DFT results

Within r2SCAN, triclinic Mg3Al4Si3N10 in P1, #1 is found to have a ΔHf of -1.44 eV per atom.
Within HSE06, monoclinic lutetium zinc scandium telluride LuZnScTe4 in C2/m, #12 is found to have a theoretical band gap of 1.16 eV.
When NpOSe (P4/nmm) is measured, the volume is 17.31 Å³/atom (100 K, diffraction). Within r2SCAN, tetragonal NpOSe in P4/nmm, #129 is found to have an average volume per atom of 17.7 Å3/atom.
Within PBE, rhombohedral Cs3Cr2I3Br6 in R3m, #160 is found to have a mass per unit volume of 4.15 g/cm³, an energy relative to competing phases of 23 meV atom⁻¹ and an atomization energy per atom of 2.77 eV per atom.
cubic cesium technetium iodide Cs2TcI6 in Fm-3m, #225 was studied in r2SCAN, where its average volume per atom equals 43.7 Å3/atom.
monoclinic zinc nickel cobalt selenide Zn2Ni3Co2Se7 in C2, #5 (transition: Curie) was studied in r2SCAN linear response, mean field, where its mean-field TC from linear-response exchange parameters equals 420 K.
orthorhombic titanium palladium germanide TiPdGe in Pnma, #62 was studied in r2SCAN, where its net spin moment equals 0.00 μ_B/atom.
monoclinic CuTeSBr in P21/c, #14 was studied in HSE06, where its theoretical smallest direct band-gap energy Eg,dir equals 2.14 eV and its theoretical band gap with SOC equals 1.97 eV.
Experimentally, LaCu3Fe4O12 (Im-3) has an ordered moment of 4 μB (for Fe, 50 K, neutron powder diffraction). cubic lanthanum copper iron oxide LaCu3Fe4O12 in Im-3, #204 was studied in r2SCAN, where its highest magnetic moment on any atom equals 3.37 μ_B, its saturation magnetization equals 0.82 T, its absolute value of the spin polarization at EF equals 92 % and its energy gain of the FM state over the most stable alternative spin configuration equals 19 meV per magnetic atom.
Within r2SCAN+U, monoclinic lithium manganese fluoride Li3MnF6 in C2/m, #12 is found to have a theoretical smallest direct band-gap energy Eg,dir of 0.47 eV.
Within r2SCAN+U, cubic sodium cobalt fluoride Na2CoF4 in Fd-3m, #227 is found to have a net spin moment of 0.00 μ_B/atom.
monoclinic In2TiTeO8 in P2, #3 was studied in r2SCAN, where its K0 equals 181 GPa.